DFT results

Calculations on EuF3 (space group P63/m) with PBEsol yield a magnetization M of 1.5 μ_B/atom.

Calculations on ErLa2O4Cl (space group P4/mmm, tetragonal) with PBEsol+SOC (remark: not the ground state) yield a magnetization M of 0.4 μ_B/atom.

With r2SCAN+rVV10, we obtain for TaVSn2Se8 (space group P-1, triclinic) a magnetization M of 0.2 μ_B/atom.

With PBEsol, we obtain for Fe9Ge (space group C2/m, monoclinic) (+2.4% axial strain in the [001] direction) a magnetization M of 2.0 μ_B/atom.

Calculations on full-Heusler MnCo2Sn with r2SCAN yield a magnetization M of 1.3 μ_B/atom. When it is measured, the saturation moment per atom is 1.27 μB (saturation magnetisation).

Calculations on ZrV2Se4 (space group Cm) with r2SCAN yield a magnetization M of 0.0 μ_B/atom.

With HISS, we obtain for MgVO3 (space group R-3, rhombohedral) (ferromagnetic (10-10) planes stacked antiferromagnetically) a magnetization M of 0.0 μ_B/atom.

With optPBE-vdW, we obtain for BaRhSO6 (space group P312, trigonal) a magnetization M of 0.1 μ_B/atom.

Calculations on orthorhombic MnCoSi (space group Pnma, orthorhombic) (+2% (001) biaxial strain) with r2SCAN yield a magnetization M of 1.3 μ_B/atom.

With r2SCAN, we obtain for Fe4Pd4Pt5 (space group I4/m, tetragonal) a magnetization M of 1.3 μ_B/atom.

Calculations on MgCo2Ge (space group P4/mmm, tetragonal) with PBEsol yield a magnetization M of 0.0 μ_B/atom.

Calculations on CrPt5 (space group P4/mmm) (+0.5% biaxial strain in the (001) plane) with r2SCAN (remark: doubtful: the run may have ended in a false, metastable or unconverged electronic or spin state) yield a magnetization M of 0.0 μ_B/atom.

With r2SCAN+rVV10, we obtain for Ba3FeTa2O9 (space group P-3m1, trigonal) a magnetization M of 0.3 μ_B/atom.

Calculations on CrO (space group P42/mmc, tetragonal) with SCAN0 yield a magnetization M of 0.0 μ_B/atom.

With r2SCAN, we obtain for Y2V2O7 (space group Fd-3m, cubic) (+2.25% (111) biaxial strain, out-of-plane dimension fixed) a magnetization M of 0.2 μ_B/atom.

Calculations on ordered HfIrCoGa0.5Al0.5 (space group P-4m2, tetragonal) (-2.4% (001) biaxial strain, out-of-plane dimension fixed) with PBEsol (remark: doubtful) yield a magnetization M of 0.2 μ_B/atom.

Calculations on Mn2PtPdNi2 (space group P4/mmm, tetragonal) (under 6 GPa pressure) with vdW-DF-cx yield a magnetization M of 1.4 μ_B/atom.

With AM05, we obtain for TaFe4Cd (space group F-43m, cubic) a magnetization M of 1.1 μ_B/atom.

Calculations on FePt2Ga (space group I4/mmm, tetragonal) (-1% axial strain in the [001] direction) with WC yield a magnetization M of 0.8 μ_B/atom.

With PBEsol, we obtain for ErIrSi3 (space group I4mm, tetragonal) (uniaxial strain ∥ [001]: +1.6%, transverse dimensions constant) a magnetization M of 0.5 μ_B/atom.

With PBEsol, we obtain for CrRh2Pb (space group I4/mmm, tetragonal) a magnetization M of 0.0 μ_B/atom.

Calculations on Co3Sn4 (space group C2/m) (spins alternating (010) planes) with PBEsol yield a magnetization M of 0.0 μ_B/atom.

With r2SCAN, we obtain for MnFe2Pt (space group I-4m2) (on the lattice of MoFe2Pt) a magnetization M of 2.5 μ_B/atom.

Calculations on VClBr3 (space group Pmn21, orthorhombic) (under 2 GPa pressure) with HSE06+D3(BJ) yield a magnetization M of 0.2 μ_B/atom.